formula, symmetry, case, theory, remark, result, measured
InGaS3, P61, -1.5% uniaxial strain along [0001], PBEsol, -, theoretical E_g (direct) 2.080 eV, unstrained InGaS3 (P61): band gap 2.73 eV (imaging spectroscopic ellipsometry)
Pb5SnTe6, C2/m, -, GFN1-xTB (tight binding), -, G_VRH 52.04 GPa; Young's modulus (Voigt–Reuss–Hill average) 132.6 GPa; Poisson's ratio (Hill) 0.274; longitudinal sound velocity v_l (polycrystalline) 4.282 km s⁻¹; transverse wave speed c_T in a polycrystalline solid 2.391 km s⁻¹; Debye temperature from elastic constants 257.4 K, -
Co3AsO8, R-3m, at 20 GPa, r2SCAN-L, -, DOS spin polarization near E_F -77.87 %; largest local spin magnetic moment μ_spin 0.493 μ_B, -
Cs4CdSc2Cl12, R-3m, -, HSE06, -, volume per atom 30.8 Å3/atom, -
TiCoP, F-43m, -, SCAN, -, CBM effective mass 2.58 m0, -
Rb2MgF2I2, I4/mmm, -, PBEsol, -, lowest optical-branch frequency at the BZ center (negative for an imaginary mode) -190.1 cm⁻¹, -
ZnAc2O4, I4/mmm, +0.5% biaxial strain in the (001) plane, MACE-MPA-0+D3(BJ) (machine-learned potential), -, volume per atom 14.5 Å3/atom, -
BaGa, P-1, -, HISS, -, theoretical E_g 0.00 eV, -
Ni12AlSi3, P4/mmm, -, optB86b-vdW, doubtful: it includes the strain energy of another functional's geometry, ΔE_f -0.45 eV/atom, -
TiTaCr2C4, R-3m, -, r2SCAN, "doubtful: a missing or small moment may come from starting with too little spin, or none", volume per atom 9.5 Å3/atom, -
Ge5S2Se2Te, R3m, -, PET-OMat-S (machine-learned potential), -, volume per atom 23.6 Å3/atom, -
cubic LaAlO3, -, -, HSE06, -, strong-absorption onset (α = 10 μm⁻¹) 6.058 eV; R(589 nm) 11.81 %; optical constant n at 589 nm 2.048; k at 589 nm 0.000; optical constant n at 193 nm 2.849; k at 193 nm 0.335, "LaAlO3 (phase not stated): refractive index 4.98 (at 299792 nm, at 1 THz)"
ZrCoGa2, Cmcm, -, HSE06, -, ΔE_f -0.44 eV/atom, -
Hf6PtAl2, P-62m, -, PBEsol, -, R(589 nm) 53.54 %; optical constant n at 589 nm 3.986; k at 589 nm 3.075; optical constant n at 193 nm 1.538, -
Sc2CuAl3, P3m1, -, PET-OMAD-S (machine-learned potential), -, G_VRH 55.78 GPa; Young's modulus (Voigt–Reuss–Hill average) 136.2 GPa; C11 172.7 GPa; C12 56.88 GPa; C13 50.11 GPa; C33 99.61 GPa, -
Y5ScNi2Zn4, C2/m, -, HSE06, -, volume per atom 21.0 Å3/atom, -
Ag2BaNb2O7, I4/mmm, -, r2SCAN, -, ΔE_f -2.36 eV/atom, -
Na3AuTe2, I4132, -, SevenNet-0 (machine-learned potential), without LO-TO splitting, highest Γ-point phonon frequency 180 cm⁻¹, -
C40 TaSi2, -, -0.75% biaxial strain in the (0001) plane, CHGNet 0.3.0 (machine-learned potential), -, "energy difference ΔE with respect to the unstrained lattice 1.490 meV/atom; average in-plane normal stress (+ tensile, − compressive) -2.013 GPa", -
LaFe, Cmcm, -, r2SCAN, -, ρ 6.531 g/cm³; ⟨d_NN⟩ 2.697 angstrom; lattice parameter a 4.399 angstrom; b lattice parameter 12.08 angstrom; c 3.728 angstrom; ⟨d⟩ from the Fe site to its 9 NNs 2.999 angstrom, -
RhIrNi2Al4, Pmm2, -, MACE-MPA-0 (machine-learned potential), -, bulk modulus B 195 GPa, -
Hg2Zn5Te7, I-4m2, -, SCAN+rVV10, -, orientationally averaged effective hole mass (harmonic average) 0.151 m0, -
Mg2Zn6SeSTe6, Cm, -, SevenNet-l3i5 (machine-learned potential), -, G_VRH 18.43 GPa; Young's modulus (Voigt–Reuss–Hill average) 48.68 GPa; Poisson's ratio (Hill) 0.320; longitudinal sound velocity v_l (polycrystalline) 3.814 km s⁻¹; transverse wave speed c_T in a polycrystalline solid 1.961 km s⁻¹; Debye temperature from elastic constants 214.0 K, -
MoWCo4Ni2, Cmmm, -1.2% biaxial strain in the (010) plane, v2-sregTM, -, theoretical E_g 0.00 eV, -
MgPd5Cd2, I4/mmm, -, HISS, -, "near-Fermi-level density of states (DOS, window half-width ≈ 0.2 eV) 0.181 states/eV per atom", -
NaBrF, I4/mmm, -, PBEsol, -, volume per atom 19.2 Å3/atom, -
Sc2C, P-3m1, at 16 GPa, HSE06, -, theoretical E_g 0.00 eV, -
PdS2Br6, P-1, on the lattice of PdS2Cl6, LDA, -, theoretical E_g 0.82 eV, -
Hf3NiO, Cmcm, -, BEEF-vdW, -, ΔE_f -1.28 eV/atom, -
ordered Sn0.125Ge0.8125Si0.0625, P3m1, +5.4% shear strain between [0001] and [11-20], r2SCAN, -, energy difference ΔE with respect to the unstrained lattice 8.944 meV/atom; σ_shear 2.188 GPa, -
Rb2PbI4, C2/m, -, mTASK, -, orientationally averaged effective hole mass (harmonic average) 1.299 m0, -
Co2FeGa, Fm-3m, -, PBEsol, -, "near-Fermi-level density of states (DOS, window half-width ≈ 0.2 eV) 0.290 states/eV per atom; mean magnitude of the group velocity on the Fermi surface 5.889 10⁵ m/s; DOS spin polarization near E_F 48.18 %; G_VRH 95.63 GPa; Young's modulus (Voigt–Reuss–Hill average) 249.9 GPa; C11 283.4 GPa", -